When Mn substituting for Cd in CdCN2 [R-3m] (25% Mn) is calculated with HSE06, the lattice constant a is 3.521 Å, the lattice constant c is 14.44 Å, the mean distance from the doped site to its 6 nearest neighbours is 2.288 Å and the change in volume per atom is -3.048 %.
When Ca3Mg3In8 [C2/m] is calculated with r²SCAN, the lattice constant a is 14.84 Å, the lattice constant b is 10.85 Å and the lattice constant c is 4.747 Å.
When HfS$_{2}$Se$_{2}$Zr [P2$_{1}$/m, no. 11] is calculated with HSE06+D3, the lattice constant a is 6.399 Å, the lattice constant b is 3.697 Å, the lattice constant c is 12.46 Å, the density is 5.542 g/cm³, the mean distance to the nearest neighbour is 2.577 Å and the β of the conventional cell is 90.93 °.
We ran HSE06 on a (100) slab of BaMgAgGe$_{2}$ (barium magnesium silver germanide) [I-4m2, no. 119] (slab thickness = 6.8 Å) and found that its work function is 3.51 eV.
We ran HSE06 on Mg-site In (12-fold site) in Mg$_{2}$Rh intermetallic [P-62m, no. 189] (sublattice concentration 1/18) and found that its substitution energy is -0.14 eV.
When a (110) slab of TiTaWAl intermetallic [P4mm, no. 99] (slab thickness = 4.6 Å) is calculated with MS-PBEl, the density of states within about 0.2 eV of the Fermi level is 1.139 states/eV per atom.
We ran mBEEF on a (010) slab of AgGaSTe [Cc, no. 9] (slab thickness = 4.2 Å) (remark: doubtful: it includes the strain energy of another functional's geometry) and found that its surface energy is 0.18 J/m2.
When ZrPbO$_{4}$ (zirconium lead oxide) [I4$_{1}$md, no. 109] is calculated with r2SCAN+rVV10, the hole mass (harmonic mean over directions) is 1.835 m_e.
When Bi-site Sb (site 2 of 3) in BaSrMg$_{2}$Bi$_{4}$ intermetallic [I4mm, no. 107] (sublattice concentration 1/20) is calculated with vdW-DF (remark: doubtful: it includes the strain energy of another functional's geometry), the substitution energy is -0.37 eV.
When an atomically thin sheet of NbFe$_{2}$Te$_{3}$ (niobium iron telluride) [P2$_{1}$/m, no. 11] (1 monolayer) is calculated with HSE06, the theoretical band gap is 0.00 eV.
When a neutral Zn vacancy defect (site 2 of 3) in Sr$_{2}$Zn$_{4}$InAl$_{3}$ intermetallic [P-4m2, no. 115] (30-atom supercell) is calculated with r²SCAN, the mean outward shift of the defect site's first shell of neighbours is -0.615 Å and the largest shift of a host atom is 0.616 Å.
When Pd$_{7}$Ag$_{5}$ intermetallic [Pmm2, no. 25] is calculated with r2SCAN+SOC, the density of states within about 0.4 eV of the Fermi level is 0.753 states/eV per atom.
We ran GGA-PBEsol on Zr4Ru [P-1] and found that its bulk modulus is 120 GPa.
We ran GGA-PBEsol on LaPtPdIn intermetallic [R3m, no. 160] and found that its bulk modulus is 91 GPa.
When Al$_{4}$Zr$_{2}$C$_{5}$ (aluminum zirconium carbide) [R-3m, no. 166] is calculated with GGA-PBEsol, the density of states within about 0.4 eV of the Fermi level is 0.174 states/eV per atom.
We ran r²SCAN on Mo-site vanadium (site 1 of 2) in gamma'-CMo [P6$_{3}$/mmc, no. 194] (sublattice concentration 1/16) and found that its density of states within about 0.4 eV of the Fermi level is 0.445 states/eV per atom.
When a (110) slab of Rb$_{2}$PtH$_{6}$ (rubidium platinum hydride) [Fm-3m, no. 225] (slab thickness = 6.0 Å) is calculated with r²SCAN, the ionization potential is 5.61 eV.
We ran r²SCAN on Ag$_{2}$In$_{9}$Pb intermetallic [Cm, no. 8] (small pair separation) and found that its lattice constant a is 10.06 Å, its lattice constant b is 10.21 Å, its lattice constant c is 11.88 Å and its shortest distance between the two Pb atoms is 3.194 Å.
We ran GGA-PBEsol on a neutral In-on-P antisite (site 4 of 7) in InGa6P7 [R3m] (42-atom cell, from the pure elements) (remark: doubtful) and found that its formation energy is 3.03 eV.
We ran HSE06 on a neutral Te vacancy defect (site 1 of 4) in Ge$_{6}$Se$_{3}$SnTe$_{4}$ [Cm, no. 8] (42-atom cell, μ$_{i}$ = μ$_{i}$(pure element)) (remark: doubtful: it includes the strain energy of another functional's geometry) and found that its formation energy is 2.36 eV.
When a (110) slab of TiCrIrZn intermetallic [F-43m, no. 216] (slab thickness = 6.4 Å) is calculated with r²SCAN (remark: doubtful), the magnetic moment is 0.78 μB/atom.
We ran GGA-PBEsol on Sb substituting for As (site 3 of 3) in Sr2PdNi3As4 [P-4m2] (25% Sb) and found that its density of states within about 0.4 eV of the Fermi level is 0.580 states/eV per atom.
We ran r²SCAN on N-site Ge (site 2 of 3) in Ba$_{2}$VN$_{3}$ (barium vanadium nitride) [Cmce, no. 64] (sublattice concentration 1/12) and found that its substitution energy is 3.20 eV.
When the (11-20) surface of CsNaHgF6 [P312] (11.8 Å film) is calculated with HSE06, the theoretical smallest direct gap is 0.303 eV.
We ran LDA on a (001) slab of RhSb (rhodium antimonide) [Pnma, no. 62] (slab thickness = 9.5 Å) and found that its density of states within about 0.2 eV of the Fermi level is 0.447 states/eV per atom.
When BiScO$_{3}$ (bismuth scandium oxide) [R3c, no. 161] is calculated with SevenNet-0 (machine-learned potential), the volume is 14.1 Å³/atom. In experiments on BiScO3 (C2), the volume is 13.73 Å³/atom (diffraction).
We ran N12 on a (11-20)-oriented slab of TaCo$_{2}$NiSi$_{5}$ (tantalum cobalt nickel silicide) (~8 Å thick, indexed on the ordered crystal's axes, outermost Co replaced by Pt) and found that its density of states within about 0.2 eV of the Fermi level is 0.413 states/eV per atom.
We ran GGA-PBEsol on a (010) slab of Ba$_{2}$PtAs$_{2}$ (barium platinum arsenide) [C2/m, no. 12] (slab thickness = 6.4 Å) and found that its work function is 3.07 eV.
When an atomically thin sheet of Ca$_{2}$In$_{2}$S$_{5}$ (calcium indium sulfide) [P-3m1, no. 164] (2L) is calculated with HSE06+D3, the electron affinity is 4.48 eV.
We ran r2SCAN+rVV10 on V substituting for Si in Sn6SiO8 [F-43m] (1 in 4) (remark: doubtful: a missing or small moment may come from starting with too little spin, or none) and found that its substitution energy is 1.96 eV.
We ran SG4 on CdHgSnSiP4 [Ama2] and found that its energy of mixing from Hg2SnSiP4 and Cd2SnSiP4 in the Ama2 structure is 0.523 meV/atom.
We ran HSE06 on Hg-site Cd in a sheet of HgI$_{2}$ (mercury iodide) (sublattice concentration 1/8) and found that its electron affinity is 4.13 eV.